## orthorhombic BaRe₂O₆ (space group #55)
DFT (r2SCAN) results
largest atomic magnetic moment: 0.57 μ_B
saturation magnetic polarisation Js: 0.00 T
modulus of the electron spin polarization P(EF): 0.00 %
min(E_non-FM) − EFM: -20 meV per magnetic atom

## tetragonal KBiTi₂O₆ (space group #107), temperature: 300, bands: hse06, carriers: holes, doping: 19
derived from HSE06 and from r2SCAN's bands fitted to HSE06's (with spin-orbit coupling) results
computed electronic band gap Eg with SOC included: 3.72 eV
experimental value: K0.5Bi0.5TiO3 (alloy, P4mm): optical gap = 3.01 eV (ceramic, direct-gap Tauc plot, UV-visible Tauc plot)

## orthorhombic Cu₂Ag₆Zn₃Si₂ (space group #51)
r2SCAN, Reuss's bound at 300 K results
bulk modulus in the Reuss approximation at T = 300 K from the r2SCAN meta-GGA: 94.8 GPa

## rhombohedral Ge₂Te₃ (space group #148)
r2SCAN+rVV10 results
exfoliation energy (E_exf): 15.9 meV Å⁻²

## Ba4IrPt (space group R-3m)
DFT (r2SCAN) results
net spin moment: 0.0 Bohr magnetons per atom

## trirutile Ta₂VO₆, temperature: 300, grain: 50
Boltzmann equation in r2SCAN+U results
remark: without scattering by spins
directionally averaged κL at 300 K (BTE, r2SCAN+U): 10.05 W/m·K
lowest directional κL at 300 K (r2SCAN+U, phonon BTE): 9.16 W/m·K
κ_lat anisotropy ratio (max/min) at 300 K from BTE calculations using r2SCAN with a Hubbard U correction: 1.15
mean phonon thermal conductivity κph at 300 K and 50 nm grain size calculated using r2SCAN with a Hubbard U correction: 5.4 W/m·K

## Y2S3 (space group P-4m2), temperature: 300
DFT (r2SCAN) results
phonon thermal conductivity along the c axis at 300 K from r2SCAN Boltzmann transport calculations: 5.88 W/m·K

## tetragonal LiAlSnS₄ (space group #82)
r2SCAN+rVV10 results
bulk modulus: 32 GPa

## hexagonal NaMgPO₄ (space group #173)
DFT (PBEsol) results
cell volume per atom: 13 A^3/atom
experimental value: NaMgPO4 (P212121): volume = 10.93 Å³/atom (diffraction)

## rhombohedral P₂Te₂S (space group #166), (0001)-oriented surface
r2SCAN+rVV10 results
surface energy per unit area: 0.2 J m-2

## tetragonal LaScNi₂Bi₂ (space group #115)
DFT (r2SCAN) results
bulk modulus: 84 GPa

## monoclinic Li₅Nb₅Rh₅Tl₂In₃ (space group #5)
r2SCAN+rVV10 results
net spin moment: 0.0 Bohr magnetons per atom

## rhombohedral CsKSb (space group #166)
r2SCAN+rVV10 results
calculated density: 3.61 g cm⁻³
formation energy ΔEcp relative to the most competing phases: 54 meV atom⁻¹
energy of cohesion: 2.05 eV per atom

## trigonal Hf₂Ti₃NbC₂N₄ (space group #164)
DFT (PBEsol) results
rigidity modulus: 189 GPa
Young's modulus (Y): 463 GPa

## monoclinic Hg₂Se₅ (space group #5)
r2SCAN+rVV10 results
enthalpy of formation: -0.1 eV per atom

## domeykite (Cu₃As)
DFT (r2SCAN) results
formation energy ΔEcp relative to the most competing phases: 7 meV atom⁻¹
DOS at the Fermi level: 0.20 per eV per atom

## monoclinic Sb₂Se₅ (space group #9)
hybrid DFT (HSE06) results
computed direct band gap: 1.05 eV

## trigonal HfNb₆Mo₅ (space group #156)
PBEsol with the coupling to phonons results
Sommerfeld coefficient: 36.15 mJ/(mol K²)

## Hf3BSe2 (space group P63/mmc)
r2SCAN+rVV10 results
enthalpy of formation: -1.3 eV per atom

## SiO2 (space group C2/m)
HSE06, on the structure from r2SCAN results
optical dielectric constant ε∞ calculated with HSE06: 2.36
experimental value: SiO2 (amorphous): electronic permittivity = 2.098 (extrapolated from visible refractive index, refractive index dispersion)

## orthorhombic Ca₂GeS₄ (space group #62)
r2SCAN+rVV10 results
lattice thermal conductivity along the most conductive direction at 300 K (BTE, r2SCAN): 4.98 W/m·K

## BaBi4Sn4O15 (space group Cmc21), (113) surface
DFT (r2SCAN) results
surface energy per unit area: 1.0 J m-2

## MgGeSe3 (space group Pm)
DFT (r2SCAN) results
computed direct band gap: 1.12 eV
computed electronic band gap Eg with SOC included: 1.05 eV

## AlB2-type MnB2 (space group P6/mmm)
DFT (r2SCAN) results
rigidity modulus: 165.7 GPa
Young's modulus (Y): 388 GPa

## NdPaO4 (space group I41/amd)
r2SCANh, of the electrons alone, at long wavelengths results
Δn: 0.032
refr. index: 2.183

## monoclinic GeSbSe (space group #12)
r2SCAN+rVV10 results
computed band gap: 0.2 eV

## rhombohedral Sr₃Cu₂₆O₁₆ (space group #155)
r2SCAN+U results
enthalpy of formation: -0.9 eV per atom

## Rb3TlZn6O8 (space group P21), temperature: 300
DFT (r2SCAN) results
lattice thermal conductivity along the most conductive direction at 300 K (BTE, r2SCAN): 1.61 W/m·K
direction-averaged phonon thermal conductivity of the isotopically pure crystal at 300 K from the Boltzmann transport equation with r2SCAN: 1.30 W/m·K
four-phonon scattering fraction for heat-carrying modes at 300 K from the Boltzmann transport equation with r2SCAN: 10.6 %
Λ at κ_cum/κL = 0.5 (r2SCAN phonon BTE, 300 K): 16.4 nm
aa component of the lattice thermal conductivity tensor at 300 K (BTE with r2SCAN force constants): 1.09 W/m·K
lattice thermal conductivity along the b axis at 300 K (BTE, r2SCAN): 1.18 W/m·K

## tetragonal Mn₄CuGa₂ (space group #139)
DFT (r2SCAN) results
calculated density: 7.11 g cm⁻³
formation energy ΔEcp relative to the most competing phases: 62 meV atom⁻¹
energy of cohesion: 3.34 eV per atom
DOS at the Fermi level: 0.36 per eV per atom

## tetragonal ZnSnP₂ (space group #115), temperature: 300, grain: 20
DFT (r2SCAN) results
lattice thermal conductivity along the most conductive direction at 300 K (BTE, r2SCAN): 49.93 W/m·K
direction-averaged phonon thermal conductivity of the isotopically pure crystal at 300 K from the Boltzmann transport equation with r2SCAN: 57.03 W/m·K
four-phonon scattering fraction for heat-carrying modes at 300 K from the Boltzmann transport equation with r2SCAN: 16.3 %
Λ at κ_cum/κL = 0.5 (r2SCAN phonon BTE, 300 K): 477.3 nm
aa component of the lattice thermal conductivity tensor at 300 K (BTE with r2SCAN force constants): 49.93 W/m·K
lattice thermal conductivity along the b axis at 300 K (BTE, r2SCAN): 49.93 W/m·K
experimental value: ZnSnP2 (I-42d): thermal conductivity = 4.2 W/(m K) (polycrystal, 300 K, flash thermal diffusivity)

## orthorhombic Ru₂GeTe (space group #26)
r2SCAN+rVV10 results
calculated density: 9.89 g cm⁻³
energy of cohesion: 5.08 eV per atom
DOS at the Fermi level: 0.19 per eV per atom

## trigonal KIn₅Te₆ (space group #164), spin-orbit: if heavy
the Boltzmann equation for a metal (r2SCAN, scaled by Ziman's formula, with PBEsol's spin-orbit correction) results
r2SCAN Ziman electron-phonon resistivity at 77 K, SOC-corrected where applicable: 12.70 μΩ-cm